Computed values

* InGaAl2O6 (indium gallium aluminum oxide) (space group Cm), +0.5% isotropic strain within the (001) plane: LDA volume 10.2 Å³/atom
* LiSbOSe (space group R3m): SevenNet-l3i5 (machine-learned potential) volume 17.8 Å³/atom
* Nb3CN2 (space group C2/m): PET-OMAD-S (machine-learned potential) volume 10.7 Å³/atom
* BaPbSn2S4 (barium lead tin sulfide) (space group C2/m), +1% isotropic strain within the (010) plane: PBEsol volume 26.9 Å³/atom
* Ga4AlAsPSb3 (space group Cm), +3% uniaxial strain along [001]: PET-MAD-S 1.6+D3(BJ) (machine-learned potential) volume 25.8 Å³/atom
* intermetallic LiCu6Cd (space group P4/mmm): PBEsol volume 12.3 Å³/atom
* Ti2NiCu (space group P21/m): PET-OMat-S (machine-learned potential) volume 13.9 Å³/atom
* ZnSiN2 (space group P3m1), uniaxial [0001] strain of +1%: PET-OMAD-S (machine-learned potential) volume 10.5 Å³/atom
* Mo3ReS6Se2 (space group P3m1): PBE+D3(BJ) volume 17.6 Å³/atom
* CoCd5O6 (cobalt cadmium oxide) (space group P3m1): CHGNet 0.3.0 (machine-learned potential) volume 16.3 Å³/atom
* Au2CuSn3 (space group P63/mmc): PBEsol volume 21.1 Å³/atom
* VNb2TaSe8 (space group Cmmm): PBE volume 23.2 Å³/atom
* Sn4S5Se3 (space group Pm), Pm site ordering, fraction of unlike pairs = 33%: r2SCAN+D3(BJ) volume 24.2 Å³/atom
* Nb2CrN3 (niobium chromium nitride) (space group P-6m2): PBEsol volume 9.8 Å³/atom
* Sr2LaNbO6 (strontium lanthanum niobium oxide) (space group P4/mmm): PBEsol volume 15.8 Å³/atom
* BaCu2Se2 (barium copper selenide) (space group I4/mmm): PBEsol volume 20.6 Å³/atom; vs observed: volume 21.52 Å³/atom (diffraction)